r²SCAN+D4 predicts that LiCdInTeSe2 (P1) has a mean atomic volume of 28.8 Å3/atom.
GGA-PBEsol gives Y2Co3ZnGe4 (C222) a mean density of states in a window of roughly ±0.4 eV centred on EF of 0.710 states/eV per atom, a spin polarization around the Fermi energy of -10.44 % and a largest atomic spin magnetic moment of 0.539 μB.
rMS-RPBEl predicts that KAuC2 (P4_2/mmc) has a me* of 0.32 m_e.
GGA-PBEsol gives Ru (R-3m) a mean density of states in a window of roughly ±0.2 eV centred on EF of 0.853 states/eV per atom and a ⟨vF⟩ of 5.486 10⁵ m/s.
DFT-LDA gives the (001) surface of Ba3Ag2Sn2 (C2/m) (7.8 Å film) a mean density of states in a window of roughly ±0.2 eV centred on EF of 1.093 states/eV per atom.
r²SCAN gives the neutral Cu_Te defect in Cu2ZnSiSe3Te (Cm) (simulation box of 32 atoms) an avg. 1NN radial relaxation around the defect (+ outward, − inward) of -0.133 Å and a maximum displacement of a host atom from its unrelaxed position of 0.394 Å.
AM05 gives In3Ga4As2Sb5 (P1) a computed gap between the highest occupied and lowest unoccupied levels of 0.000 eV.
r²SCAN gives Hf4NbN4 (I4/m) a lattice parameter a of 7.049 Å and a c lattice constant of 4.551 Å.
HISS gives the Hg2Zn3SeTe4 (11-20) surface (R3m) (thickness t = 4.4 Å) an ionization potential of 6.06 eV.
vdW-DF3-opt2 predicts that the MgYScAl (110) surface (F-43m) (thickness t = 10.0 Å) has a workfunction of 4.02 eV.
r²SCAN predicts that the Ga_Mg defect (6-fold site) in magnesium orthosilicate (Cmc2_1) (1/12 substitution) has a total spin moment per cell of 1 μB and a largest atomic spin magnetic moment of 0.239 μB.
GGA-PBEsol predicts that a sheet of TaNbAgS4 (remark: doubtful) has a workfunction of 5.79 eV.
r²SCAN predicts that the neutral Zr_Ni defect (6-fold site) in LaZrNi8B2 (P6/mmm) (simulation box of 36 atoms) has an avg. 1NN radial relaxation around the defect (+ outward, − inward) of 0.074 Å and a maximum displacement of a host atom from its unrelaxed position of 0.256 Å.
HISS gives a two-dimensional structure of Ta7Se12 (C2/m) (2-layer slab) a workfunction of 5.76 eV.
r²SCAN+SOC gives the neutral Cu_Al defect (5-fold site) in La2CuZn4Al3 (P-4m2) (relative to the pure elements, supercell of 30 atoms) (remark: doubtful: it includes the strain energy of another functional's geometry) a formation energy of 0.66 eV.
HSE gives Sb substituting for Se (next to 4 La and 1 Se) in LaSe2 (C2/m) (1 in 16) a computed maximum gap around the Fermi energy of 0.894 eV, a computed gap between the highest occupied and lowest unoccupied levels of 0.359 eV, a total spin moment per cell of 0.999 μB and a largest atomic spin magnetic moment of 0.406 μB. Experimentally, LaSe2 (P21/c) has a band gap of 1.06 eV (film, optical transmission).